First-principles data

* trisodium orthovanadate (No. 121), substitutional molybdenum on the vanadium site (Mo<sub>V</sub>), site fraction 1/4: vdW-DF-cx (remark: doubtful: it includes the strain energy of another functional's geometry) substitution energy 3.16 eV
* disodium sulfide(001) surface (No. 62), 12.5 Å slab: RPBE ionization energy 3.80 eV
* intermetallic CoCuGa<sub>3</sub> (No. 156), substitutional zinc on the cobalt site (Zn<sub>Co</sub>), site fraction 1/6: PET-OMat-S (machine-learned potential) substitution energy 1.14 eV
* ilmenite-type zinc metatitanate (No. 148): PBE0+D3(BJ) theoretical widest gap near the Fermi level 5.559 eV, theoretical gap between filled and empty levels 5.559 eV; vs lab value: band gap = 3.06 eV
* 1T-titanium(IV) selenide: PET-MAD-S 1.6 (machine-learned potential) (remark: doubtful: it includes the strain energy of another functional's geometry) energy of formation -1.29 eV/atom
* Ge2 Hf1 O8 Si1 (No. 65), neutral oxygen-site vacancy (V<sub>O</sub>) (next to 1 Ge, 1 Hf and 1 Si), 24-atom host supercell, chemical potentials taken from the elemental phases: SevenNet-l3i5 (machine-learned potential) defect formation energy 4.46 eV
* germanium(II) selenide, substitutional thallium on the germanium site (Tl<sub>Ge</sub>) in a sheet, dopant: Tl, 12.5%: GGA-PBEsol (remark: doubtful) work function 4.36 eV
* NiMg (Pm-3m), (110) surface, 8.5 Å film: GGA-PBEsol mean distance to the nearest neighbour 2.558 Å, distance between the film's outermost nuclei 6.992 Å, shortest distance between two atoms 2.507 Å
* diplatinum silicide(10-10) surface (No. 189), 22.5 Å slab: r²SCAN (remark: doubtful: the cells may differ in a second way, such as a distortion that only some of them made, so their differences needn't come from the stated change) surface energy 1.52 J/m2
* Al4 As1 Ga1 P4 (No. 160): PET-MAD-S 1.6+D3(BJ) (machine-learned potential) bulk modulus 79 GPa
* B20 NiSi (P213): vdW-DF-cx density of states within about 0.2 eV of the Fermi level 0.341 states/eV per atom
* Br3 Cl3 K2 Se1 (No. 166): r2SCAN+D3(BJ) volume 28.7 Å³/atom
* C4 Ge1 Si3 Sn2 (No. 160): r²SCAN (remark: doubtful: it includes the strain energy of another functional's geometry) energy of formation 0.44 eV/atom
* Al1 As1 In2 Sb2(010) surface (No. 44), 19.9 Å slab: GGA-PBE electron affinity 3.99 eV
* NbW2CrP2 (P4mm): r²SCAN density of states within about 0.2 eV of the Fermi level 0.449 states/eV per atom
* Br1 Ca2 Sb1(11-20) surface (No. 187), 7.9 Å slab: PBE+D3(BJ) ionization energy 3.85 eV
* Nb2Mo4IrPt (Pm), neutral Nb vacancy (site 1 of 2), 32-atom cell, from the pure elements: LDA defect formation energy 3.04 eV
* indium aluminum nitride (In<sub>2</sub>AlN<sub>3</sub>) (No. 156), neutral aluminum-on-indium antisite (Al<sub>In</sub>) (site 1 of 2), 24-atom host supercell, chemical potentials taken from the elemental phases: MACE-MPA-0 (machine-learned potential) defect formation energy -3.05 eV
* InAlGa3N5 (P2/m): MACE-MPA-0+D3(BJ) (machine-learned potential) volume 9.9 Å³/atom
* ruthenium nickel germanide (RuNiGe<sub>2</sub>) (No. 4), (100) facet, 14.3 Å slab: GGA-PBEsol work function 4.51 eV
* vanadium(V) oxide arsenate (No. 31), substitutional molybdenum on the arsenic site (Mo<sub>As</sub>), site fraction 1/4: PBE+D3(BJ) substitution energy -4.02 eV
* Cd3 Se1 Te2(100) surface (No. 44), 6.8 Å slab: GGA-PBEsol electron affinity 3.87 eV
* SrAg2 (Imma), La substituting for Sr, 25% La: GGA-PBEsol density of states within about 0.4 eV of the Fermi level 0.503 states/eV per atom
* Al2 B3 N5 (No. 8): GGA-PBEsol lattice constant a 9.085 Å, lattice constant b 2.751 Å, lattice constant c 6.859 Å
* ordered K<sub>0.2</sub>Na<sub>0.8</sub>Cl (No. 12), substitutional cadmium on the sodium site (Cd<sub>Na</sub>) (site 1 of 2), site fraction 1/12: PBE+D3 net spin moment of the cell 1 μB, largest spin moment on one atom 0.367 μB
* titanium cobalt silicide (TiCoSi) (No. 157), neutral silicon-site vacancy (V<sub>Si</sub>) (next to 3 Co and 6 Ti), 27-atom host supercell, chemical potentials taken from the elemental phases: SCAN (remark: doubtful: it includes the strain energy of another functional's geometry) defect formation energy 3.48 eV
* ferroelectric lithium metatantalate(11-20) surface, 10.3 Å slab: PBE0@PBE theoretical band gap 6.00 eV; vs lab value: bulk LiTaO3 (R3c): band gap = 4.71 eV (UV absorption edge)
* As1 Ru1 Sb1 (No. 31), substitutional manganese on the ruthenium site (Mn<sub>Ru</sub>), with 25% manganese and -1% equibiaxial strain parallel to (010) in the ordered crystal's frame: HSE theoretical gap between filled and empty levels 0.000 eV, net spin moment of the cell 3 μB, largest spin moment on one atom 3.463 μB
* CaPd2As2 (I4/mmm), (100) surface, 6.5 Å film: GGA-PBE work function 4.07 eV
* ordered Mg<sub>0.5</sub>Zn<sub>0.5</sub>O (No. 3): GGA-PBE theoretical widest gap near the Fermi level 2.015 eV, theoretical gap between filled and empty levels 2.015 eV; vs lab value: Mg0.5Zn0.5O (alloy): band gap = 4.5 eV (film)
* ordered Si<sub>0.5</sub>Ge<sub>0.5</sub> (No. 8), substitutional bismuth on the germanium site (Bi<sub>Ge</sub>) (next to 1 Ge and 3 Si), -1% biaxial strain in the (10-10) plane (cubic {211}), 1 in 27 substituted: GGA-PBEsol substitution energy 1.52 eV
* tin platinum telluride (SnPtTe<sub>4</sub>) (No. 12), (100) facet, 5.5 Å slab: GGA-PBE electron affinity 4.74 eV